DFT results

According to HSE06, Sn_Si in zirconium cobalt silicide (ZrCo₃Si₂) (P6/mmm) (substituted fraction x = 1/12) has a density of states within about 0.4 eV of the Fermi level of 0.316 states/eV per atom. According to HLE17, a neutral Pb vacancy (site 1 of 2) in NaAlPb2O6 (R3) (40-atom cell) has a net spin moment of the cell of 4.005 μB and a largest spin moment on one atom of 0.687 μB. At the PBEsol level, the (100) surface of Ta-Co compound Ta₂Co (I4/mcm) (9.1 Å thick) shows a work function of 3.81 eV. According to PET-OMat-S (machine-learned potential), Cu_Fe (next to 3 Fe and 5 Si) in iron silicide (Fe₁₁Si₅) (Pm3̄m) (substituted fraction x = 1/22) has a substitution energy of 1.00 eV. According to PBEsol, the Ca-Mg-Ir compound Ca₂Mg₃Ir (P6₃/mmc) has a formation energy of -0.19 eV/atom. According to mBEEF, the (010) surface of In₂HfSiO₇ (Cm) (4.4 Å thick) has an electron affinity of 4.07 eV. At the HSE06 level, CsHg₂TlTe₂Se₂ (C2) shows a median energy of the optical transitions of 4.573 eV. According to PBEsol, ScNi₂B₂C (I4/mmm) has a density of states within about 0.2 eV of the Fermi level of 0.523 states/eV per atom. At the r²SCAN level, Ga_Hg in cadmium mercury zinc sulfide (Cd₂Hg₂ZnS₅) (F222) (substituted fraction x = 1/6) shows a substitution energy of -0.43 eV. At the HSE06 level, the (11-20) surface of Rb2LiIrH6 (P-3m1) (5.9 Å film) shows a computed band gap of 3.39 eV. According to PBEsol, hafnium niobium titanium carbide (Hf₂NbTi₂C₅) (R3̄m) has a density of states within about 0.4 eV of the Fermi level of 0.227 states/eV per atom. At the r²SCAN level, Ir_Rh (13-fold site) in Y-Sc-Rh compound YSc₂Rh₃ (P4/mmm) (substituted fraction x = 1/12) shows a density of states within about 0.4 eV of the Fermi level of 0.404 states/eV per atom. According to LDA, W₂ReS₄Se₂ (Cm) (remark: doubtful: it includes the strain energy of another functional's geometry) has a formation energy of -0.71 eV/atom. According to r²SCAN, Cl_Br (next to 1 Bi) in Cs₃Bi₂Br₉ perovskite (substituted fraction x = 1/18) has a substitution energy of -0.25 eV. According to HSE06, Pb₂SnSTeSe (Cm) has a volume of 30.0 Å³/atom. According to MACE-MPA-0 (machine-learned potential), the Sr-Ca-Zn compound SrCa₂Zn₂ (I4/mmm) has a shear modulus (Hill average) of 9.63 GPa, a Young's modulus (Hill average) of 25.49 GPa, an elastic constant C11 of 28.54 GPa, an elastic constant C12 of 21.19 GPa, an elastic constant C13 of 19.53 GPa and an elastic constant C33 of 41.84 GPa. At the SevenNet-l3i5 (machine-learned potential) level, the (010) surface of barium strontium oxide (BaSr₅O₆) (C2/m) (16.5 Å thick) shows a surface energy of 1.17 J/m2. According to HSE12, a nanosheet of magnesium vanadium chloride (MgV₂Cl₆) (C2/m) (2 monolayers) (remark: not the ground state) has a mean electron effective mass of 0.84 m_e. At the PBEsol level, MgYNiCu (F-43m) shows a volume of 17.0 Å³/atom. According to r²SCAN, neutral V_Te (next to 2 La and 4 Sr) in strontium lanthanum telluride (SrLa₄Te₅) (I4/mmm) (30-site supercell) has a mean outward shift of the defect site's first shell of neighbours of -0.027 Å and a largest shift of a host atom of 0.141 Å. At the r²SCAN level, the (101̄0) surface of Ba-Sr-Ag compound BaSr₂Ag₆ (P6/mmm) (14.2 Å thick) (remark: doubtful) shows a density of states within about 0.2 eV of the Fermi level of 0.319 states/eV per atom. According to PBEsol, NaLuPo₂ (R3̄m) has a bulk modulus of 30 GPa. According to PBEsol, the (11-20) surface of Mg4PtPdGe2 (P-6m2) (4.4 Å film) has a density of states within about 0.2 eV of the Fermi level of 0.464 states/eV per atom. According to PBEsol, P_As in palladium copper arsenide (Pd₄Cu₃As) (I4/mmm) (substituted fraction x = 1/4) has a density of states within about 0.4 eV of the Fermi level of 0.425 states/eV per atom. According to r2SCAN+SOC, Ga_Zn in Sr-Zn-Sn compound SrZnSn₂ (P2₁/m) (doped with 12.5% gallium) has a density of states within about 0.4 eV of the Fermi level of 0.247 states/eV per atom. According to HSE06, Ni_Co in scandium cobalt zinc germanide (ScCo₂ZnGe₂) (P3̄m1) (substituted fraction x = 1/12) has a density of states within about 0.4 eV of the Fermi level of 0.422 states/eV per atom. According to HSE06, the (100) surface of Ir-Co-Ni compound IrCo₅Ni (I4mm) (6.3 Å thick) has a computed band gap of 0.00 eV. According to r²SCAN, the Eu-Cd-Sn compound EuCdSn (P6₃mc) (remark: doubtful) has a density of states within about 0.2 eV of the Fermi level of 0.936 states/eV per atom. According to HSE06, a (010) film of CaO3 (about 9 Å thick, with Se for the outermost O) has a computed band gap of 2.97 eV. At the PBEsol level, Ag_Zn in Pt-Pd-Zn compound Pt₂PdZn₄ (I4/mmm) (substituted fraction x = 1/16) shows a substitution energy of 0.81 eV. According to MACE-MPA-0 (machine-learned potential), P_Sb in famatinite (Cu₃SbS₄) (substituted fraction x = 1/4) has a substitution energy of -0.17 eV. At the optB86b-vdW level, AlB2-type CrB₂ shows a density of states within about 0.4 eV of the Fermi level of 0.724 states/eV per atom, a spin polarisation near the Fermi level of 42.09 % and a largest spin moment on one atom of 1.197 μB. Measurements on it find an ordered moment of 0.5 μB (for Cr, in a cycloidal order, by neutron scattering, on a very thin sample).